With vdW-DF2, we obtain for Sn2InAu in P4/mmm, no. 123 a volume per atom of 30 Å3/atom. Calculations on RuNi2Ge4 in R-3m with GGA-PBEsol yield a volume per atom of 15 Å3/atom. With PBEsol+D3(BJ), we obtain for MgCdO2 in R-3m a volume per atom of 11 Å3/atom. With GGA-PBEsol, we obtain for hexagonal Al4SiC4 (+0.75% biaxial strain in the (0001) plane) a volume per atom of 11 Å3/atom. When unstrained Al4SiC4 (P63mc) is measured, the volume is 11.20 Å³/atom (298 K, diffraction). Calculations on CdAg2SiO4 in I-42m, no. 121 with SevenNet-0 (machine-learned potential) yield a volume per atom of 15 Å3/atom. With GGA-PBEsol, we obtain for AgK2Cs3Sb2 in R-3m, no. 166 a volume per atom of 40 Å3/atom. Calculations on Ra3Sr3S2O4 in P-1 with PET-MAD-S 1.6 (machine-learned potential) yield a volume per atom of 26 Å3/atom. Calculations on RhPSe in P2_13, no. 198 with GAM yield a volume per atom of 17 Å3/atom.